r2SCAN+rVV10 gives RbNaZnTe2 [Cmc21] a total magnetic moment per atom of 0.00 μB/atom.

hybrid DFT (HSE06) gives CuZnS$_2$ [P$\bar{3}$m1] a computed energy band gap of 0.00 eV.

linear response in PBEsol predicts that LiTi$_2$Zn$_2$Al [P4/mmm] has an electron-phonon coupling constant λ of 0.29.

DFT-PBEsol predicts that LaCo2B2 [I4/mmm] has a line resistivity at 8 nm linewidth and 300 K (square cross-section) of 25.6 micro-ohm cm.

DFT (r2SCAN) predicts that Nb$_3$N$_4$ [I$\bar{4}$m2] has a lowest principal resistivity ρ$_{min}$ at 300 K (phonon scattering only) of 100.57 micro-ohm cm, a ratio of the resistivity along the least conductive direction to that along the most conductive of 123.63, a phonon-limited resistivity at 77 K from the Ziman formula (r2SCAN) of 27.23 micro-ohm cm, a temperature coefficient of resistivity (TCR) due to electron-phonon scattering at 300 K, calculated with r2SCAN of 0.36 % per K, a r2SCAN Drude scattering time τ at 300 K of 2.3 fs and an intraband plasma energy at the r2SCAN level of 3.76 eV.

r2SCAN+D4 gives AgHgSBr [Pmma] a mean atomic volume of 26.5 Å³ per atom. In experiments on AgHgSBr (Pmma), the volume is 26.49 Å³/atom (diffraction).

r2SCAN+rVV10, averaged at 300 K predicts that Mn$_3$As$_2$ [P4$_2$/nmc] has a mean hole effective mass m$_h$* of 0.66 mₑ.

DFT (r2SCAN) gives NaBaFeH7 [Pmn21] a formation energy per atom of -0.33 eV atom⁻¹.

DFT-PBE gives LiSnCl$_3$ [R$\bar{3}$] (window: 120 400) a position of the strongest Raman peak between 120 and 400 cm⁻¹ of 206 cm-1, a dS/dΩ of the strongest Raman line within 120–400 cm⁻¹ of 383.7 10⁻⁹ per cm and steradian, a total Raman dS/dΩ (non-LO modes, 120–400 cm⁻¹) of 658.6 10⁻⁹ per cm and steradian, an area of the strongest Raman peak at 120–400 cm⁻¹ normalized to the total area above 50 cm⁻¹ (LO phonons omitted) of 17 % and a highest zone-centre vibrational wavenumber excluding the longitudinal-optical (LO) shift of 227 cm-1.

r2SCAN+D4, averaged at 300 K gives MoP$_2$Se$_2$ [P6$_3$/mmc] a mean hole effective mass m$_h$* of 0.92 mₑ.

PBE, from the Fermi surface predicts that Y5Si3 [P63/mcm] has a mean free-carrier plasma frequency ω$_{pl}$ of 1.69 eV.

DFT (r2SCAN) predicts that K$_2$Th$_2$P$_3$F [R$\bar{3}$m] has a total magnetic moment per atom of 0.00 μB/atom.

DFT (r2SCAN) predicts that BaSmCo2O6 [P4/mmm] has a density of 7.40 g cm⁻³, an energy above the convex hull of competing phases of 113 meV atom⁻¹ and a density of states at the Fermi level of 0.39 per eV per atom.

DFT (r2SCAN) predicts that Yb$_3$Rh$_3$Ga$_8$ [Immm] (remark: the magnetic order is undecided) has a total magnetic moment per atom of 0.00 μB/atom.

DFT (r2SCAN) predicts that KWSe$_2$ [P$\bar{1}$] has a high-frequency dielectric constant ε$_∞$ of 10.55, a minimum optical vibrational frequency of 33 cm-1, a maximum zone-center phonon frequency with LO-TO splitting of 301 cm-1, a maximum refractive index n over all polarization directions of 3.78 and an average transverse effective charge of tungsten of -0.19 e.

r2SCAN+rVV10 predicts that RbCuTe [Cmcm] has a formation energy per atom of -0.64 eV atom⁻¹.